DFT results

DFT (LDA) run on tetragonal TaAl4 (No. 87) finished: V/N = 16 Å³/atom
DFT-PBEsol run on B2 ScRu finished: DOS near E_F (about ±0.4 eV) = 0.922 states/eV per atom, G_Hill = 58.04 GPa, aggregate Young's modulus Y (VRH) = 155.0 GPa, C11 = 260.8 GPa, C12 = 104.3 GPa, C44 = 47.44 GPa [measured: Young's modulus 155 GPa (B2)]
DFT (LDA) run on A15 Nb3Pt finished: V/N = 16 Å³/atom [measured: volume 17.16 Å³/atom (diffraction)]
SevenNet-l3i5 (machine-learned potential) run on rhombohedral Cs2RbNa3As2 (No. 166) finished: ΔH_f = -0.3 eV/atom
DFT (r2SCAN) run on tetragonal Rh2Ni4In2BC (No. 139) finished: D_calc = 9.340 g/cm^3, ⟨d_NN⟩ = 2.105 Å, lattice parameter along the a axis = 5.510 Å, unit cell dimension c = 8.116 Å, average of the 2 shortest interatomic distances from the Rh site = 2.029 Å
hybrid DFT (HSE06) run on monoclinic Na2YBiTe4 (No. 10) finished: ΔH_f = -1.1 eV/atom
DFT-PBEsol run on tetragonal RbMg4Sb3 (No. 123), at 2 GPa finished: lowest ω_opt(Γ) (< 0 if imaginary) = 58.63 1/cm
DFT (LDA) run on tetragonal AgZrZn2 (No. 123) finished: calculated bandgap = 0.0 eV